Calculated properties

[PBEsol] tetragonal LiH2N: mean atomic volume = 7.7 Å³ per atom; vs experiment: volume = 8.13 Å³/atom (diffraction)
[vdW-DF2] HfZrO4 (Pmmn), +4.5% shear strain between [100] and [001] (remark: doubtful: the differences between the cells may be largely numerical noise or rounding): CBM effective mass = 1.00 m_e
[PET-OMat-S (machine-learned potential)] GeSn2N4 (Pm, No. 6) (remark: without LO-TO splitting): highest phonon wavenumber at q = 0 (without LO–TO splitting) = 796 cm-1
[PBEsol] IrNi2Cu (Pmmm, No. 47): net magnetic moment μ = 0.00 μB per atom
[LDA] SbAs (R3m), +1.5% shear strain between [11-20] and [0001]: density of states N(E) averaged over approximately EF ± 0.2 eV = 0.072 states/eV per atom, ΔE vs. the undeformed cell = 0.848 meV atom⁻¹, shear stress σs = 0.711 GPa
[GFN1-xTB (tight binding)] 2H-WSe2, -1.5% strain applied along the [0001] axis: calculated VBM–CBM gap = 1.20 eV; vs experiment: WSe2 (P63/mmc): band gap = 1.2 eV (n-type)
[r²SCAN] Mo3NbS8 (P-6m2) (remark: doubtful): density of states N(E) averaged over approximately EF ± 0.4 eV = 0.180 states/eV per atom
[PBE] HfGeSi4N8 (Pm, No. 6) (remark: doubtful): hole conductivity effective mass (directional harmonic mean) = 1.471 m_e
[RPBE] In2PAs (P3m1): wavenumber of the lowest-lying optical phonon at the Brillouin zone centre (negative if imaginary) = 37.83 cm-1
[PBEsol] HfCd2 (P6_3/mmc, No. 194): unit-cell parameter a = 5.594 Å, length of lattice vector c = 8.921 Å, density ρ = 11.08 g cm⁻³, average nearest-neighbor distance ⟨dNN⟩ = 2.887 Å, distance from cadmium to the closest atom in its first coordination shell = 2.699 Å, maximum distance from Cd to its first-shell neighbors = 3.244 Å
[PET-MAD-S 1.6 (machine-learned potential)] Cu2HfWO6 (R-3, No. 148): K0 = 215 GPa
[MACE-MPA-0 (machine-learned potential)] Fe3NiB2 (Fmm2, No. 42): enthalpy of formation = -0.26 eV atom⁻¹
[rev-vdW-DF2] SnSiS2Se2 (P2/m, No. 10) (remark: without LO-TO splitting): highest phonon wavenumber at q = 0 (without LO–TO splitting) = 413 cm-1
[PBE] CsBiF6 (R-3), +0.5% biaxial strain in the (0001) plane: ΔE vs. the undeformed cell = -0.178 meV atom⁻¹, average in-plane stress (σxx + σyy)/2 (tensile > 0) = 0.127 GPa
[r²SCAN] Zr2WTiSi4 (Pm, No. 6), -0.8% strain applied along the [100] axis: mean atomic volume = 15.9 Å³ per atom
[PBE] ordered Mo0.375W0.625N (C2/m, No. 12), +2.4% [001] uniaxial strain, lateral dimensions fixed: average nearest-neighbor distance ⟨dNN⟩ = 2.206 Å, distance from nitrogen to the closest atom in its first coordination shell = 2.199 Å, maximum distance from N to its first-shell neighbors = 2.231 Å
[PW91] half-Heusler MgCuBi (F-43m): density of states N(E) averaged over approximately EF ± 0.2 eV = 0.186 states/eV per atom, mean Fermi speed = 8.039 10⁵ m/s
[r²SCAN] HfZr3CN3 (R3m): mean atomic volume = 12.2 Å³ per atom
[PBE] RbCdGeAs2 (P-1, No. 2): calculated VBM–CBM gap = 0.71 eV
[PET-OMat-S+D3(BJ) (machine-learned potential)] CaReH9 (P6_3/mmc, No. 194): wavenumber of the lowest-lying optical phonon at the Brillouin zone centre (negative if imaginary) = -36.04 cm-1
[HSE06@PBE] CdMgBr2I2 (Pmm2, No. 25): calculated direct band gap = 3.334 eV
[PET-OMat-S (machine-learned potential)] IrNi3Si4 (Pm): wavenumber of the lowest-lying optical phonon at the Brillouin zone centre (negative if imaginary) = 121.5 cm-1
[r²SCAN] ordered Sn0.5Si0.5O2 (Cmmm, No. 65) (remark: without LO-TO splitting): highest phonon wavenumber at q = 0 (without LO–TO splitting) = 858 cm-1
[r²SCAN] HfSn3O8 (P-42m, No. 111), under an applied pressure of 2 GPa: relative volume change = -1.139 %